Computed values

CdP4 [P21/c], on the r2SCAN structure by G0W0 and the Wannier-Mott model, for the lowest exciton, which may be dark or indirect (remark: estimated for the indirect exciton, with the direct one at 1.18 eV, and with the binding by the Wannier–Mott model) → calculated optical gap E$_{opt}$ 1.03 eV; vs measured: optical gap = 1.0 eV (monoclinic, polycrystal, 300 K, optical absorption edge)
Ba5(BO3)3F [Pnma], on the r2SCAN structure by r2SCAN with independent particles and HSE06's gap, where absorption reaches 1 per μm → calculated optical gap E$_{opt}$ 6.31 eV; vs measured: optical gap = 5.42 eV (orthorhombic, Sr5(BO3)3F type, single crystal, 80 K, optical absorption)
K2ZnSn2Se6 (potassium zinc tin selenide) [P4/ncc], using the r2SCAN-rVV10 relaxed structure by r2SCAN+rVV10 with independent particles and HSE06's gap, where absorption reaches 1 per μm (remark: by direct transitions alone, 0.21 eV above the indirect gap) → calculated optical gap E$_{opt}$ 2.70 eV; vs measured: K2ZnSn2Se6 (tetragonal): band gap = 1.71 eV
In$_2$Na$_2$GeSe$_6$ [#9], on the r2SCAN+rVV10 structure by r2SCAN+rVV10 with independent particles and HSE06's gap, where absorption reaches 1 per μm → calculated optical gap E$_{opt}$ 2.71 eV; vs measured: band gap = 2.47 eV (powder, UV-vis-NIR diffuse reflectance)
In$_6$S$_7$ [#11], on the r2SCAN structure by G0W0 and the Wannier-Mott model, for the lowest exciton, which may be dark or indirect (remark: with the binding by the Wannier–Mott model) → calculated optical gap E$_{opt}$ 1.03 eV; vs measured: band gap = 0.64 eV (single crystal, electrical conductivity and Hall coefficient against temperature)
ZnErCsSe$_3$ [#63], on the r2SCAN+rVV10 structure by r2SCAN+rVV10 with independent particles and HSE06's gap, where absorption reaches 1 per μm (remark: by direct transitions alone, 0.15 eV above the indirect gap; 4f levels left out) → calculated optical gap E$_{opt}$ 3.20 eV; vs measured: optical gap = 2.56 eV (for the face normal to the 10.9 Å axis, at an unstated temperature, by optical absorption, on a single crystal)
Sn$_2$BaS$_5$ [#56], on the r2SCAN+rVV10 structure by r2SCAN+rVV10 with independent particles and HSE06's gap, where absorption reaches 1 per μm (remark: by direct transitions alone, 0.25 eV above the indirect gap) → calculated optical gap E$_{opt}$ 2.76 eV; vs measured: Sn2BaS5 (orthorhombic): band gap = 2.35 eV (single crystal, approximate value)
alpha-FeP$_4$ [#14], on the r2SCAN structure by r2SCAN with independent particles and HSE06's gap, where absorption reaches 1 per μm (remark: by direct transitions alone, 0.26 eV above the indirect gap) → calculated optical gap E$_{opt}$ 2.31 eV; vs measured: band gap = 0.32 eV (monoclinic, 300 K, thermal gap, twice the resistivity activation energy, resistivity vs temperature)